{"compound": "Al2 Ge1 Sn1 Sr3", "space_group": "Imm2", "method": "optB88-vdW", "electronic density of states near the Fermi level (within about 0.2 eV) [states/eV per atom]": 0.280}
{"compound": "As1 Hf1 Mn2 P1", "space_group": "I4mm", "method": "DFT-PBEsol", "electronic density of states near the Fermi level (within about 0.4 eV) [states/eV per atom]": 0.813, "energy difference ΔE with respect to the P4/mmm ordered configuration [meV atom⁻¹]": -5.590}
{"compound": "K2AgYb3S6", "space_group": "C2/m", "method": "SevenNet-l3i5 (machine-learned potential)", "remark": "doubtful: it relaxed to a cell whose proportions differ from the given one's by over 8%", "minimum optical phonon frequency ω_min at the Γ point (imaginary modes negative) [cm-1]": -41.62}
{"compound": "K2HgSe2", "space_group": "C2/m", "method": "DFT-PBEsol", "cell volume per atom [Å3/atom]": 36.9}
{"compound": "C4 Hf2 Sc1 V1", "space_group": "P2/m", "system": "biaxially strained by -4.5% in the (010) plane", "method": "SevenNet-0 (machine-learned potential)", "cell volume per atom [Å3/atom]": 11.1}
{"compound": "S2 Se4 Ta1 Ti2", "space_group": "P3m1", "method": "rev-vdW-DF2", "heat of formation [eV atom⁻¹]": -1.06}
{"compound": "Ca1 H6 Lu1 Na1", "space_group": "P-6", "method": "MN15", "calculated minimum direct band gap [eV]": 6.565}
{"compound": "In3Ga3AsN5", "space_group": "Pm", "method": "DFT-r2SCAN", "heat of formation [eV atom⁻¹]": -0.18}
{"compound": "In1 N3 Sc1 Y1", "space_group": "Imm2", "method": "MS2", "calculated band gap [eV]": 1.44}
{"compound": "C5H4N2O2", "space_group": "P21/m", "system": "pressure: 3 GPa", "measured": "C5H4N2O2 (P21/m) at ambient pressure: volume = 10.17 Å³/atom (293 K, diffraction)", "method": "HSE06+D3(BJ)", "cell volume per atom [Å3/atom]": 8.5}
{"compound": "Ba1 K2 Mn1 O8 V2", "space_group": "P-3m1", "system": "biaxially strained by -1% in the (11-20) plane", "method": "DFT-PBEsol", "me* [mₑ]": 1.56}
{"compound": "Bi2 Rh1", "space_group": "C2/m", "method": "SevenNet-l3i5 (machine-learned potential)", "bulk modulus [GPa]": 45}
{"compound": "Hf1 N4 Ti1 V2", "space_group": "Pmm2", "method": "GFN1-xTB (tight binding)", "shear modulus (VRH average) [GPa]": 99.08, "VRH Young's modulus [GPa]": 257.4, "Hill-averaged Poisson ratio": 0.299, "longitudinal sound velocity vl (polycrystalline) [km/s]": 6.114, "vt (polycrystal) [km/s]": 3.273, "θD from elastic constants [K]": 530.7}
{"compound": "Sc3Rh2Pt", "space_group": "P4/mmm", "system": "-2% biaxial strain in the (001) plane", "method": "PET-OMAD-S (machine-learned potential)", "E(ε) − E(0) [meV atom⁻¹]": 3.873, "half-trace of the in-plane stress tensor (compression negative) [GPa]": -2.044}
{"compound": "Na2 Si1 Te4 Zn1", "space_group": "I-4", "method": "PET-OMat-S (machine-learned potential)", "bulk modulus [GPa]": 22}
{"compound": "Cd2 Pb3 S8 Sn3", "space_group": "Pmm2", "system": "+0.5% uniaxial strain parallel to [100]", "method": "DFT-r2SCAN", "maximum first-shell Sn–neighbour separation r_max [Å]": 3.182, "average strain perpendicular to the loading direction [%]": -0.160}